{"compound": "hcp terbium", "space_group": "P63/mmc", "method": "SevenNet-0 (machine-learned potential)", "volume per atom [Å³/atom]": 32.1, "experiment": "volume = 32.13 Å³/atom (diffraction)"}
{"compound": "ordered In0.75Al0.25Sb", "space_group": "Pmm2", "system": "-0.75% biaxial strain in the (100) plane", "method": "PBEsol", "volume per atom [Å³/atom]": 32.5}
{"compound": "TiNbN2", "space_group": "P4/mmm", "system": "-1.6% biaxial strain in the (001) plane", "method": "PET-OMAD-S (machine-learned potential)", "E(ε) − E(0) [meV atom⁻¹]": 10.55, "average of the two in-plane principal stresses (tension taken as positive) [GPa]": -11.03}
{"compound": "TaTi3Si2Ge2", "space_group": "Pmmm", "system": "-4.5% biaxial strain in the (100) plane", "method": "MACE-MPA-0 (machine-learned potential)", "volume per atom [Å³/atom]": 15.2}
{"compound": "titanium dioxide", "space_group": "P6222", "method": "PBE", "calculated band gap [eV]": 3.46, "experiment": "TiO2 (anatase, I41/amd): band gap = 3.2 eV (bulk)"}
{"compound": "InAl2As3", "space_group": "P3m1", "system": "on the lattice of InAl2Sb3", "method": "HSE06", "calculated minimum direct energy gap [eV]": 0.186}
{"compound": "Si3Ge3N8", "space_group": "C2", "method": "AM05", "calculated minimum direct energy gap [eV]": 3.155}
{"compound": "MnZnS2", "space_group": "Cm", "system": "+0.75% biaxial strain in the (010) plane", "method": "PBEsol", "largest atomic spin magnetic moment [μ_B]": 4.003, "E(ε) − E(0) [meV atom⁻¹]": 0.682, "average of the two in-plane principal stresses (tension taken as positive) [GPa]": 0.864}